{"formula": "Al2CdSiO6", "sg": "R3", "xc": "MACE-MPA-0 (machine-learned potential)", "bulk modulus K [GPa]": 191}
{"formula": "CuS2O7", "sg": "P-1", "case": "P = 3 GPa", "xc": "CHGNet 0.3.0 (machine-learned potential)", "remark": "doubtful: it relaxed to a cell whose proportions differ from the given one's by over 8%", "average volume per atom [A^3/atom]": 12.4}
{"formula": "Lu2SbO2", "sg": "I4/mmm", "xc": "MS-B86bl", "density of electronic states g(E) within roughly 0.2 eV on either side of the Fermi level [states/eV per atom]": 0.121}
{"formula": "HfZrSbAs", "sg": "P-6m2", "xc": "mBEEF", "average volume per atom [A^3/atom]": 21.4}
{"formula": "Ge6TeSe3S2", "sg": "P1", "case": "under biaxial strain of -2% in the (001) plane", "xc": "PBEsol", "total energy per atom referenced to zero strain [meV per atom]": 7.284, "mean biaxial stress (tension positive) [GPa]": -2.646}
{"formula": "ZrMo2SiC4", "sg": "P3m1", "case": "+1% biaxial strain in the (11-20) plane", "xc": "LAK", "theoretical band gap Eg [eV]": 0.00}
{"formula": "Ag4RhSc5", "sg": "P4/mmm", "xc": "PET-OMAD-S (machine-learned potential)", "isotropic shear modulus μ (Hill approximation) [GPa]": 33.05, "E_VRH [GPa]": 88.72, "elastic stiffness constant C11 [GPa]": 118.5, "elastic stiffness constant C12 [GPa]": 82.70, "elastic stiffness constant C13 [GPa]": 81.24, "elastic stiffness constant C33 [GPa]": 115.4}
{"formula": "ZnCoNb2", "sg": "P4/mmm", "xc": "PBEsol", "Debye temperature ΘD from the average sound velocity [K]": 375.8}
{"formula": "Ta2BaS6", "sg": "C2/m", "case": "under biaxial strain of +2% in the (100) plane", "xc": "PET-OMat-S (machine-learned potential)", "total energy per atom referenced to zero strain [meV per atom]": 4.925, "mean biaxial stress (tension positive) [GPa]": 1.357}
{"formula": "ZnRh2Hf2", "sg": "P4/mbm", "xc": "r2SCAN", "density of electronic states g(E) within roughly 0.2 eV on either side of the Fermi level [states/eV per atom]": 0.754}
{"formula": "tetragonal CuSrO2", "xc": "MN15-L", "theoretical band gap Eg [eV]": 0.00, "observed": "CuSrO2 (Cmcm): band gap = 1.42 eV (single crystal, 300 K, polarized absorption)"}
{"formula": "PdNi2Co", "sg": "P4/mmm", "xc": "WC", "density of electronic states g(E) within roughly 0.2 eV on either side of the Fermi level [states/eV per atom]": 1.104, "⟨vF⟩ [10⁵ m/s]": 3.104, "electron spin polarization in an energy window around EF [%]": -64.79, "maximum local spin moment [Bohr magnetons]": 1.784, "MCA energy (positive for easy-axis anisotropy) [meV per atom]": -0.036, "E_MCA/V (easy axis positive) [MJ/m³]": -0.499}